DFT results

The (100) surface of Al6P5Sb in C2 (11.8 Å film) was studied in r2SCAN+D3(BJ), where its E$_{vac}$ − E$_{VBM}$ equals 5.50 eV.
Substitutional Mg on the Na site (Mg$_{Na}$) (site 1 of 2) in C14 Laves phase Na$_2$Ba in #194 (1 in 24) was studied in PET-OMat-S (machine-learned potential), where its substitution energy E$_{sub}$ equals 0.11 eV.
Substitutional Sb on the Te site (Sb$_{Te}$) (site 2 of 5) in MgHg$_5$SeTe$_5$ in #1 (1 in 15) was studied in r2SCAN meta-GGA, where its unit-cell parameter a equals 4.584 Å, its lattice parameter b equals 9.177 Å, its lattice parameter c equals 10.22 Å, its mean distance between the dopant and its 4 nearest neighbours equals 2.725 Å and its volumetric strain based on volume per atom equals -0.333 %.
Within SCAN, a neutral O vacancy (site 3 of 3) in BiGaO3 in Pmc21 (30-atom cell, from the pure elements) (remark: doubtful: it includes the strain energy of another functional's geometry) is found to have an energy of formation of 4.23 eV.
Within WC, the (110) face of ZrTiNbN$_3$ in #107 (4.4 Å film) is found to have an E$_{vac}$ − E$_F$ of 2.24 eV.
Within DFT-LDA, substitutional As on the Te site (As$_{Te}$) (site 4 of 4) in Pb$_7$SSe$_2$Te$_4$ in #1 (1 in 8) is found to have a substitution energy E$_{sub}$ of 0.98 eV.
Within PET-MAD-S 1.6 (machine-learned potential), the (010) face of HgZnTe$_2$ in #33 (8.9 Å film) is found to have a surface energy γ of 0.24 J/m2.
Within r2SCAN meta-GGA, PbCu$_2$O$_3$ in #65 is found to have a ρ$_{calc}$ of 7.727 g/cm3, an average distance from each atom to its closest neighbor of 2.027 Å and an avg. distance from Pb to its 8 NNs of 2.682 Å.
Hf$_2$TaNbC$_4$ in #166 was studied in r2SCAN meta-GGA (remark: doubtful: the average over energy may be far from the value at the Fermi level itself, and can even change the other way), where its density of states within about 0.4 eV of the Fermi energy equals 0.272 states/eV per atom.
Within DFT (PBEsol), the (110) face of InAlBi$_2$ in #122 (7.0 Å film) is found to have a calculated bandgap of 0.00 eV.
As substituting for N in RuCd2C6N6 in P-31m (16.7% As) was studied in GW (G0W0 from HSE06), where its calculated largest gap near E$_F$ equals 4.671 eV and its calculated electronic gap between occupied and empty levels equals 4.671 eV.
Within r2SCAN meta-GGA, V$_2$MoCr in #123 is found to have a density of states within about 0.4 eV of the Fermi energy of 0.896 states/eV per atom.
Within DFT (PBEsol), Cu substituting for Pt in Hf6PtSn in Pm-3 (1 in 4) is found to have a density of states within about 0.4 eV of the Fermi energy of 0.907 states/eV per atom.
Within r2SCAN meta-GGA, the (11$\bar{2}$0) face of MgHg$_3$ZnTe$_5$ in #160 (4.5 Å film) is found to have an E$_{vac}$ − E$_{VBM}$ of 5.45 eV.
Substitutional Co on the Sn site (Co$_{Sn}$) in hexagonal Ni$_3$Sn (1 in 6) was studied in HSE06 hybrid DFT, where its density of states within about 0.4 eV of the Fermi energy equals 0.337 states/eV per atom, its spin polarization near the Fermi level equals -24.95 %, its net spin magnetization integrated over the cell equals 11.17 μ_B and its largest on-site spin moment equals 2.346 μ_B.
Measurements on Li6PO5Br (F-43m) find a = 8.297 Å (X-ray diffraction). oxide argyrodite Li$_6$PO$_5$Br was studied in r2SCAN meta-GGA, where its unit-cell parameter a equals 8.272 Å.
Within vdW-DF2, Nd$_2$CN$_2$O$_2$ in #164 is found to have a net spin moment of 0.86 Bohr magnetons per atom.
Within HSE06 hybrid DFT, a neutral Ti vacancy in ZrTi3N in Pm-3m (40-atom cell) is found to have a density of states within about 0.4 eV of the Fermi energy of 0.708 states/eV per atom.
NaLiScSbS$_4$ in #10 was studied in DFT (PBEsol), where its ρ$_{calc}$ equals 3.408 g/cm3, its average distance from each atom to its closest neighbor equals 2.642 Å, its unit-cell parameter a equals 6.652 Å, its lattice parameter b equals 3.781 Å, its lattice parameter c equals 6.661 Å and its conventional unit cell angle β equals 109.1 deg.
Cs$_2$HOCl in #11 was studied in r2SCAN+rVV10, where its enthalpy of formation equals -1.80 eV atom⁻¹.
Within TM, the (100) face of Mg$_2$Cd$_3$Te$_5$ in #44 (6.9 Å film) is found to have an EA of 3.43 eV.
Within HSE06 hybrid DFT, a neutral H interstitial (H$_{i}$) in Cd$_2$Zn$_5$S$_7$ in #160 (42-atom cell) is found to have a calculated largest gap near E$_F$ of 1.948 eV and a calculated electronic gap between occupied and empty levels of 0.000 eV.
MgAu$_8$Ga$_2$ in #2 was studied in MS1, where its density of states within about 0.4 eV of the Fermi energy equals 0.254 states/eV per atom.
Within r2SCAN meta-GGA, Pt$_3$Pd$_3$Zn in #176 is found to have a density of states within about 0.4 eV of the Fermi energy of 1.226 states/eV per atom.